First-principles data

crystal  symmetry  case  method  remark  result  lab value
PtPdAgGa  P4mm  -  HSEsol  -  DOS near E<sub>F</sub> (about ±0.2 eV) 0.206 states/eV per atom; average electron speed at the Fermi level 11.11 10⁵ m/s  -
CoTi<sub>3</sub>Cu<sub>4</sub>  P4mm  +3.6% shear strain between [110] and [001]  r²SCAN  -  DOS near E<sub>F</sub> (about ±0.2 eV) 0.953 states/eV per atom; elastic strain energy 3.841 meV per atom; shear stress σ<sub>s</sub> 2.599 GPa  -
NiAgPd<sub>2</sub>In<sub>2</sub>  P3m1  -1% biaxial strain in the (11-20) plane  TM  -  DOS near E<sub>F</sub> (about ±0.2 eV) 0.446 states/eV per atom  -
TiPt<sub>8</sub>  I4/mmm  +1% uniaxial strain along [001]  DFT-LDA  -  DOS near E<sub>F</sub> (about ±0.2 eV) 0.941 states/eV per atom  -
face-centered cubic columbium  -  -  r²SCAN  -  DOS near E<sub>F</sub> (about ±0.2 eV) 1.350 states/eV per atom; average electron speed at the Fermi level 5.362 10⁵ m/s  -
Sr<sub>3</sub>Mg<sub>4</sub>La  P4/mmm  -  DFT-LDA  -  DOS near E<sub>F</sub> (about ±0.2 eV) 0.998 states/eV per atom  -
Zr2Ta2NbRu  C2/m  -  WC  -  DOS near E<sub>F</sub> (about ±0.2 eV) 0.823 states/eV per atom  -
Hf<sub>3</sub>IrCu<sub>2</sub>Al<sub>3</sub>  P-62m  at 12 GPa  DFT-LDA  -  DOS near E<sub>F</sub> (about ±0.2 eV) 0.672 states/eV per atom  -
germanium ditelluride  P6<sub>3</sub>mc  -  v2-sregTM  -  DOS near E<sub>F</sub> (about ±0.2 eV) 0.576 states/eV per atom  -
1T-moly disulfide  -  at 2 GPa  HSE  -  DOS near E<sub>F</sub> (about ±0.2 eV) 0.274 states/eV per atom; average electron speed at the Fermi level 5.130 10⁵ m/s  -
manganese aluminium boride MAB phase  -  +2.4% biaxial strain in the (001) plane  TASK  -  DOS near E<sub>F</sub> (about ±0.2 eV) 0.454 states/eV per atom; spin polarisation of the electronic states near the Fermi level -50.87 %; maximum atom-resolved spin moment 2.691 μ_B  unstrained Mn2AlB2 (Cmmm): ordered moment = 0.71 μB (for Mn, at 1.6 K, by neutron diffraction)
Co<sub>6</sub>SiGe<sub>3</sub>  Cm  -3.6% uniaxial strain along [001], other dimensions held  GGA-PBEsol  -  DOS near E<sub>F</sub> (about ±0.2 eV) 0.419 states/eV per atom; elastic strain energy 17.45 meV per atom; tension-positive uniaxial stress -13.30 GPa  -
Ta2N  P-31m  +1.5% biaxial strain in the (0001) plane, other dimensions held  HSE  -  DOS near E<sub>F</sub> (about ±0.2 eV) 0.264 states/eV per atom; elastic strain energy 12.67 meV per atom; mean in-plane stress σ<sub>∥</sub> (positive = tensile) 10.02 GPa  -
BaSrHg<sub>2</sub>Sb<sub>2</sub>  P-3m1  at 6 GPa  HSE  -  DOS near E<sub>F</sub> (about ±0.2 eV) 0.256 states/eV per atom  -
anti-ThCr2Si2-type La<sub>2</sub>BiO<sub>2</sub>  -  -  PBEsol+SOC  -  DOS near E<sub>F</sub> (about ±0.2 eV) 0.171 states/eV per atom  -
CaAg<sub>2</sub>GeS<sub>4</sub>  I-42m  -1.5% uniaxial strain along [001], other dimensions held  DFT-LDA  -  DOS near E<sub>F</sub> (about ±0.2 eV) 0.013 states/eV per atom  -
Hg<sub>3</sub>SnSe<sub>2</sub>Te<sub>2</sub>  P4/mmm  on the lattice of Pb3SnSe2Te2  GGA-PBEsol  -  DOS near E<sub>F</sub> (about ±0.2 eV) 0.508 states/eV per atom  -
Ti<sub>3</sub>Re<sub>4</sub>Si  Pmmm  -  MVS  -  DOS near E<sub>F</sub> (about ±0.2 eV) 0.752 states/eV per atom  -
V<sub>7</sub>Cr  I4/mmm  -  PBEsol+SOC  -  DOS near E<sub>F</sub> (about ±0.2 eV) 1.609 states/eV per atom  -
NiZn7  Fm-3m  -2.4% biaxial strain in the (111) plane  r²SCAN-L  -  DOS near E<sub>F</sub> (about ±0.2 eV) 0.273 states/eV per atom  -
MgTa<sub>2</sub>Pt<sub>4</sub>Zn  R-3m  on the lattice of MgHf2Pt4Zn  GGA-PBEsol  doubtful: a control may not isolate what it is meant to, or may not be quite as described  DOS near E<sub>F</sub> (about ±0.2 eV) 0.607 states/eV per atom  -
RuIrCu<sub>3</sub>Al<sub>5</sub>  Cm  -  vdW-DF-C09  -  DOS near E<sub>F</sub> (about ±0.2 eV) 0.318 states/eV per atom  -
Ti<sub>4</sub>CrN<sub>5</sub>  R-3m  on the lattice of Hf4CrN5  BEEF-vdW  -  DOS near E<sub>F</sub> (about ±0.2 eV) 0.522 states/eV per atom; spin polarisation of the electronic states near the Fermi level 1.86 %; maximum atom-resolved spin moment 2.760 μ_B  -
Hf<sub>4</sub>Al<sub>3</sub>  P6/mmm  +4.5% biaxial strain in the (0001) plane  LAK  -  DOS near E<sub>F</sub> (about ±0.2 eV) 0.355 states/eV per atom; elastic strain energy 65.50 meV per atom; mean in-plane stress σ<sub>∥</sub> (positive = tensile) 10.96 GPa  -
Ta<sub>4</sub>Ga<sub>3</sub>Al  Pmm2  +1.5% uniaxial strain along [001]  PBEsol+SOC  -  DOS near E<sub>F</sub> (about ±0.2 eV) 0.226 states/eV per atom  -
Ce<sub>2</sub>CN<sub>2</sub>O<sub>2</sub>  P-3m1  on the lattice of Sm2CN2O2  GGA-PBEsol  -  DOS near E<sub>F</sub> (about ±0.2 eV) 1.719 states/eV per atom; spin polarisation of the electronic states near the Fermi level 92.80 %; maximum atom-resolved spin moment 0.877 μ_B  -
YLiGa  C2/m  -  r²SCAN  -  DOS near E<sub>F</sub> (about ±0.2 eV) 0.464 states/eV per atom; G<sub>Hill</sub> 24.85 GPa; isotropic Young's modulus in the Voigt–Reuss–Hill (VRH) scheme 64.33 GPa; Poisson's ratio from the Hill-averaged bulk and shear moduli 0.294; longitudinal acoustic velocity (polycrystalline average) 4.393 km s⁻¹; shear sound speed (polycrystalline) 2.372 km s⁻¹  -
Co2Al3  P-3m1  -  GAM  -  DOS near E<sub>F</sub> (about ±0.2 eV) 0.837 states/eV per atom  -
CaYSe2  R-3m  -  vdW-DF2  -  DOS near E<sub>F</sub> (about ±0.2 eV) 0.446 states/eV per atom; average electron speed at the Fermi level 5.332 10⁵ m/s  -
Y<sub>3</sub>AgPd<sub>2</sub>Si<sub>2</sub>Ge  Amm2  +3% uniaxial strain along [100]  LAK  -  DOS near E<sub>F</sub> (about ±0.2 eV) 0.536 states/eV per atom  -
BaSrRu2O6  Imm2  +1.5% uniaxial strain along [001]  r²SCAN  -  DOS near E<sub>F</sub> (about ±0.2 eV) 0.253 states/eV per atom; spin polarisation of the electronic states near the Fermi level -82.59 %; maximum atom-resolved spin moment 1.413 μ_B; elastic strain energy 1.825 meV per atom; tension-positive uniaxial stress 3.308 GPa  -
inverse Heusler Fe<sub>2</sub>CoSi  F-43m  -  vdW-DF2  -  DOS near E<sub>F</sub> (about ±0.2 eV) 0.353 states/eV per atom; average electron speed at the Fermi level 4.584 10⁵ m/s; spin polarisation of the electronic states near the Fermi level 58.83 %; maximum atom-resolved spin moment 2.567 μ_B  -